Computed values

Within PET-MAD-S 1.6+D3(BJ) (machine-learned potential), Sn$_{3}$GeSSe$_{7}$ (Cm) is found to have a formation energy of -0.4 eV per atom.

Within r²SCAN+SOC, HgZn3Se4 (P3m1) is found to have a theoretical smallest direct gap of 0.587 eV.

Within rev-vdW-DF2, HfSn$_{2}$S$_{2}$Te$_{2}$Se$_{2}$ (Cm) is found to have a mean distance from Se to its 3 nearest neighbours of 2.748 Å and a mean distance from Te to its 3 nearest neighbours of 2.953 Å.

Within DFT-r2SCAN, the (101) surface of V5Pt4Ni (P4/mmm) (7.9 Å film) is found to have a theoretical band gap of 0.0 eV.

Neutral V$_{\mathrm{Ti}}$ in TiFe$_{4}$Au (F-43m) (supercell of 24 atoms) was studied in TASK (remark: doubtful), where its density of states within about 0.4 eV of the Fermi level equals 0.559 states/eV per atom, its spin polarisation near the Fermi level equals -65.37 %, its net spin moment of the cell equals 38.23 μB and its largest spin moment on one atom equals 2.725 μB.

Within DFT-PBEsol, Zn$_{\mathrm{Li}}$ in Li$_{3}$TaO$_{4}$ (I-43m) (site fraction 1/12) is found to have a theoretical widest gap near the Fermi level of 3.190 eV and a theoretical gap between filled and empty levels of 0.077 eV. Experimentally, undoped Li3TaO4 (alloy, Fm-3m) has a band gap of 4.65 eV.

Within r²SCAN+SOC, Y$_{2}$RuIr$_{3}$Ga$_{4}$ (P-4m2) is found to have a density of states within about 0.4 eV of the Fermi level of 0.470 states/eV per atom.

Within HISS, the (10-11) face of BaCa$_{2}$P$_{2}$ (P-3m1) (d$_{slab}$ = 3.6 Å) is found to have a theoretical band gap of 2.0 eV.

Within HISS, the (100) face of CaMnRuSi$_{2}$ (I-4m2) (d$_{slab}$ = 6.0 Å) is found to have a theoretical band gap of 0.0 eV.

The (10-11) face of Rh$_{3}$Sn$_{4}$ (R-3m) (d$_{slab}$ = 3.5 Å) was studied in DFT-r2SCAN, where its density of states within about 0.2 eV of the Fermi level equals 0.739 states/eV per atom.

Within DFT-r2SCAN, Al$_{\mathrm{Te}}$ in Cu$_{3}$TeS$_{3}$F (R3m) (site fraction 1/4) is found to have a lattice constant a of 7.232 Å, a lattice constant c of 9.810 Å, a mean distance from the doped site to its 3 nearest neighbours of 2.055 Å and a change in volume per atom of 0.177 %.

The (010) face of Co$_{4}$Ni (Immm) (d$_{slab}$ = 3.5 Å) was studied in TM, where its net magnetic moment equals 1.6 μB per atom.

The (101) face of Mg$_{5}$Y (P4/mmm) (d$_{slab}$ = 13.3 Å) was studied in HISS (remark: doubtful: it includes the strain energy of another functional's geometry), where its surface energy equals 0.9 J/m².

Ga$_{\mathrm{Si}}$ (9-fold site) in ScRh$_{3}$Si$_{7}$ (R-3c) (site fraction 1/28) was studied in optB88-vdW, where its density of states within about 0.4 eV of the Fermi level equals 0.127 states/eV per atom.

Within mBEEF, the (010) surface of NbCo (Pnma) (4.0 Å film) is found to have a density of states within about 0.2 eV of the Fermi level of 0.994 states/eV per atom.

Within rVV10, Zr$_{4}$Se$_{3}$Te$_{5}$ (Pm) is found to have a volume of 29 Å³ per atom.